monoclinic NaCsGe2F6 (No. 6) by PBE0-1/3+SOC (remark: without LO-TO splitting) -> ω_max(Γ) 580 cm⁻¹
tetragonal Pt3Hf5 (No. 115) by r²SCAN -> volume 18.6 Å³ per atom
Pb3S2Br2 (C2/m) by r²SCAN -> volume 33.3 Å³ per atom
rhombohedral Lu2AsTe (No. 160) by r2SCAN+SOC -> ΔE_f -1.53 eV atom⁻¹
cubic PtTiSi (No. 216) by r²SCAN -> volume 16.9 Å³ per atom
orthorhombic Al2GaB2P5 (No. 44) by r²SCAN -> harmonic mean of the directional hole effective masses 0.351 m₀
monoclinic WNbCN (No. 6) by GGA-PBEsol (remark: doubtful) -> electron-phonon mass enhancement parameter λ 0.114, electron mean free path at room temperature 22.65 nm
rhombohedral Ti3N4 (titanium(IV) nitride) (No. 166), using the Zr3N4 cell parameters by TASK (remark: doubtful: the gap is so narrow that the bands may be crossed or inverted) -> theoretical direct gap E_g,dir 0.568 eV
orthorhombic MoTiTe4 (No. 59) by SCAN+rVV10 -> average DOS within approximately ±0.4 eV of the Fermi level 0.647 states/eV per atom
PbCdSn2Te4 (Pmmm) by mBEEF -> volume 31.3 Å³ per atom
triclinic Cd2Hg2Se2TeS (No. 1) by PET-OMat-S+D3(BJ) (machine-learned potential) -> ΔE_f -0.33 eV atom⁻¹
tetragonal AlPt5 (No. 123) by HSE (remark: without LO-TO splitting) -> ω_max(Γ) 352 cm⁻¹
orthorhombic NbVC2 (No. 25) by MACE-MPA-0 (machine-learned potential) -> ΔE_f -0.19 eV atom⁻¹
monoclinic Al4GaInP2As4 (No. 8), biaxial ε_∥ = +1%, (100) plane by GGA-PBEsol -> static ε_r 12.6
orthorhombic Ni4PdCo (No. 65), biaxial ε_∥ = +1.5%, (001) plane by r²SCAN -> length of lattice vector a 3.637 Å, b-axis length 10.82 Å, c 3.503 Å, mass density 9.638 g/cm³, average nearest-neighbor distance 2.468 Å, minimum first-shell coordination distance d_min of Co 2.525 Å
orthorhombic TeSe3O8 (No. 40) by r2SCAN+D4 -> electron effective mass m* 0.70 m₀
tetragonal CdMgSr10 (No. 139) by r²SCAN -> lowest ω_opt(Γ) (< 0 if imaginary) 36.34 cm⁻¹
CsRbHg2Bi2 (P4mm) by LDA -> theoretical energy band gap 0.00 eV
tetragonal VSbO5 (No. 129) by BEEF-vdW (remark: without LO-TO splitting) -> ω_max(Γ) 1021 cm⁻¹
CuAu-type GaInAs2, uniaxially strained by +2% along [001] by PET-OMat-S+D3(BJ) (machine-learned potential) -> lowest ω_opt(Γ) (< 0 if imaginary) 49.78 cm⁻¹, lattice thermal conductivity (κ_xx + κ_yy + κ_zz)/3 at room temperature 16.54 W/m·K, κ_L perpendicular to c at room temperature 16.71 W/m·K, c-axis κ_lat at room temperature 16.21 W/m·K, average lattice thermal conductivity of the isotopically pure crystal at room temperature 16.61 W/m·K [expt.: unstrained In0.5Ga0.5As (alloy, F-43m): thermal conductivity = 0.05 W/(cm K) (polycrystal, lattice part, minimum of the alloy series)]
rhombohedral In4P3Sb (No. 160), using the In4As3Sb cell parameters by GFN1-xTB (tight binding) (remark: without LO-TO splitting) -> ω_max(Γ) 312 cm⁻¹
tetragonal In2LiSbTe2 (No. 119) by GGA-PBEsol (remark: without LO-TO splitting) -> ω_max(Γ) 334 cm⁻¹
rhombohedral Hg4SnSe2Te3 (No. 160) by GGA-PBEsol -> ΔE_f -0.14 eV atom⁻¹
monoclinic SnCdCu2S2Se2 (No. 5), biaxial ε_∥ = +1.5%, (001) plane by r²SCAN (remark: without LO-TO splitting) -> ω_max(Γ) 314 cm⁻¹
InAl5P3N3 (P3m1) by r²SCAN -> mass density 3.334 g/cm³, average nearest-neighbor distance 2.043 Å, length of lattice vector a 3.546 Å, c 17.59 Å, average N-site bond length (4 nearest neighbors) 2.072 Å
tetragonal GaMo4Ge (No. 123) by optB88-vdW -> average DOS within approximately ±0.2 eV of the Fermi level 0.708 states/eV per atom
tetragonal MgBa2S2I2 (No. 139) by HSE -> theoretical direct gap E_g,dir 3.617 eV
tetragonal Ni5Fe (No. 123) by GGA-PBEsol -> compression modulus 222 GPa
tetragonal W5NbTa4 (No. 123) by r²SCAN -> lowest ω_opt(Γ) (< 0 if imaginary) 38.62 cm⁻¹
CsAuSe3 (C2/c) by r2SCAN+D4+SOC -> ΔE_f -0.55 eV atom⁻¹
CrB-type tantalum monoboride, biaxial ε_∥ = -0.8%, (001) plane by r²SCAN -> length of lattice vector a 3.251 Å, b-axis length 8.617 Å, c 3.170 Å, mass density 14.35 g/cm³, average nearest-neighbor distance 2.141 Å, minimum first-shell coordination distance d_min of Ta 2.385 Å [expt.: TaB (Cmcm): a = 3.275, b = 8.66, c = 3.153 Å (on the paper's own axes); unstrained TaB (Cmcm): density = 14 g/cm³ (ceramic, bulk density)]
PbHg3S2Te2 (Amm2) by PET-OMAD-S (machine-learned potential) -> lowest ω_opt(Γ) (< 0 if imaginary) 13.79 cm⁻¹